wurtzite LiBr (P6₃mc) by PBEsol → a 4.138 angstrom, lattice constant c 6.609 angstrom, calculated density 2.943 g/cc, mean nearest-neighbour (NN) spacing 2.514 angstrom, shortest Li–neighbor distance in the first coordination shell 2.514 angstrom, longest Li bond length in the first coordination shell 2.521 angstrom [expt.: LiBr (phase not stated): density = 3.464 g/cm³ (298 K, cubic)]
Sr2MgReS6 (I4/m) by PBE → atomic volume 21.9 Å3/atom
Cr₃TaCN₃ (P3m1), -1.6% [0001] uniaxial strain by PET-MAD-S 1.6 (machine-learned potential) → atomic volume 8.8 Å3/atom
TmSb (P6₃/mmc) by MACE-MPA-0 (machine-learned potential) → atomic volume 29.7 Å3/atom [expt.: TmSb (Fm-3m): volume = 29.65 Å³/atom (diffraction)]